Computed values

compound  space group  case  functional  remark  result  lab value
kalsilite AlKSiO4  P31c, no. 159  biaxial ε∥ = -1%, (0001) plane  AM05  -  V/N 14.4 Å³ per atom  unstrained AlKSiO4 (P31c): volume 14.32 Å³/atom (diffraction)
CoPt3Ge2Si2  Pm, no. 6  -  PBEsol  -  V/N 14.6 Å³ per atom  -
WNbTaC3  P3m1, no. 156  uniaxial strain ε = -2.25% along [0001]  PBEsol  -  V/N 10.6 Å³ per atom  -
Rb2FCl  P4/mmm  -  LDA  doubtful  orientationally averaged effective hole mass (harmonic average) 3.137 m₀  -
Ge3Si5  P3m1  -  Tersoff (force field)  without LO-TO splitting  highest optical phonon frequency at Γ 511 1/cm  -
SnNiCuAg  F-43m, no. 216  -  PET-OMat-S (machine-learned potential)  -  V/N 15.6 Å³ per atom  -
wurtzite ZnSe  P63mc  +3% biaxial strain in the (0001) plane  PBEsol  -  strain component in the direction normal to (0001) -1.777 %  -
ScBiO2Te  I4mm  -  LDA  doubtful: it includes the strain energy of another functional's geometry  heat of formation -2.01 eV/atom  -
Co3NiSi8  Pmmm  -  PW91  -  DOS within ~0.4 eV of EF 0.276 states/eV per atom  -
Zn3MgO4  Amm2, no. 38  biaxial ε∥ = -3.6%, (010) plane  SCAN  -  orientationally averaged effective hole mass (harmonic average) 0.735 m₀  -
In2Ga2AlP5  Cm  +2% biaxial strain in the (010) plane  PBEsol  -  distance from P to its farthest first-shell neighbor 2.582 Å; strain component in the direction normal to (010) -1.163 %  -
GaLiAu  F-43m, no. 216  -  MACE-MPA-0 (machine-learned potential)  -  frequency of the lowest Γ-point optical mode (negative values denote imaginary frequencies) 117.3 1/cm  -
Bi2TiCrO8  I-4  -  PBE  doubtful  heat of formation -1.86 eV/atom  -
Sr2SbNbO6  I4/m  -  MACE-MPA-0 (machine-learned potential)  -  heat of formation -2.56 eV/atom  -
AlGa2In2Sb5  R3m, no. 160  biaxial ε∥ = +0.75%, (0001) plane  PBE  -  V/N 33.0 Å³ per atom  -
AlInO3  R32, no. 155  biaxial ε∥ = -3.6%, (10-10) plane  PBE  -  strain energy 29.05 meV/atom; ⟨σ∥⟩ (tension positive) -11.93 GPa  -
cubic Laves phase Al2La  Fd-3m, no. 227  -  PBEsol  -  V/N 21.8 Å³ per atom  -
HfZrPb2O6  Pmm2, no. 25  -  LDA  doubtful: it includes the strain energy of another functional's geometry  heat of formation -2.92 eV/atom  -
HfGeSi2O8  P1  -  r2SCAN  -  V/N 9.9 Å³ per atom  -
WMoSe2Te2  P-6m2, no. 187  -  rev-vdW-DF2  -  heat of formation -0.34 eV/atom  -
AuH  P6_3mc, no. 186  -  PBEsol  doubtful  mean nearest-neighbour (NN) spacing 1.856 Å  -
GaLuO3  R-3  -  PBE  -  electron effective mass m* 0.33 m₀  -
wurtzite CdTe  P6_3mc, no. 186  -  Stillinger-Weber (force field)  -  frequency of the lowest Γ-point optical mode (negative values denote imaginary frequencies) 53.40 1/cm  -
2H-SiC  -  wurtzite-type initial configuration  WC  -  calculated band-gap energy 2.17 eV  band gap 3.3 eV (2H, indirect)
Hg4SSe3  P3m1, no. 156  -  r2SCAN  -  V/N 28.8 Å³ per atom  -
C  Fd-3m, no. 227  biaxial ε∥ = +1.5%, (001) plane  r2SCAN+D3(BJ)-ATM  -  frequency of the lowest Γ-point optical mode (negative values denote imaginary frequencies) 1289 1/cm; orientationally averaged electronic relative permittivity εr,∞ 5.822; static refractive index n(0) averaged over directions 2.413; signed birefringence (nε − nω) -0.042  unstrained C (diamond, Fd-3m): electronic permittivity 5.7, refractive index 2.42 (at 514.5 nm); unstrained C (graphite, P63/mmc): size of the birefringence 0.5 (single crystal)
YLa5O9  R3, no. 146  biaxial ε∥ = +1.2%, (0001) plane  PBE  -  electron effective mass m* 1.31 m₀  -
Au2Ag3In5Sn2  Cm  -  PBEsol  -  heat of formation -0.01 eV/atom  -
IrCuAl4  P4/mmm  -  PET-OMAD-S (machine-learned potential)  without LO-TO splitting  highest optical phonon frequency at Γ 393 1/cm  -
AlGa2As3  Cm, no. 8  ordering with Cm symmetry, 50% of pairs unlike  PBE  -  theoretical density 4.573 g/cm3; mean nearest-neighbour (NN) spacing 2.484 Å; unit cell dimension a 21.09 Å; unit-cell parameter b 4.063 Å; lattice parameter c 7.030 Å; conventional-cell β 109.4 deg  -
TaMo2WTe8  Pm, no. 6  -  rSCAN  doubtful: it includes the strain energy of another functional's geometry  heat of formation -0.24 eV/atom  -
Al4PAs3  Pmm2  -  SevenNet-l3i5 (machine-learned potential)  -  V/N 22.7 Å³ per atom  -